Calculated properties

r2SCAN+rVV10 run on La2CuO4 [Cmce] finished: mean atomic volume = 13.4 Å³ per atom; vs expt.: volume 13.63 Å³/atom (diffraction)
r²SCAN run on CdNi27Si26 [No. 221] finished: mean atomic volume = 11.1 Å³ per atom
r²SCAN run on Ba4ZrO6 [R-3c] finished: mean atomic volume = 18.4 Å³ per atom
r²SCAN run on SrOsO3 [Pnma] finished: mean atomic volume = 12.3 Å³ per atom
r2SCAN+rVV10 run on Ni3Hf3Sb4 [No. 220] finished: mean atomic volume = 18.3 Å³ per atom
r²SCAN run on AuPt5S8 [No. 216] finished: mean atomic volume = 18.5 Å³ per atom
HSE run on KPrMo2O8 [C2/c] finished: mean atomic volume = 14.8 Å³ per atom
r²SCAN run on InZn2Ca [No. 51] finished: mean atomic volume = 20.9 Å³ per atom
r²SCAN run on K3Pt7B2 [R-3m] finished: mean atomic volume = 17.3 Å³ per atom
r2SCAN+rVV10 run on TaPrO4 [No. 14] finished: mean atomic volume = 13.3 Å³ per atom
r2SCANh run on Zn31GeO16S16 [C2] finished: mean atomic volume = 15.3 Å³ per atom
r²SCAN run on Fe14CoAl [R3m] finished: mean atomic volume = 11.8 Å³ per atom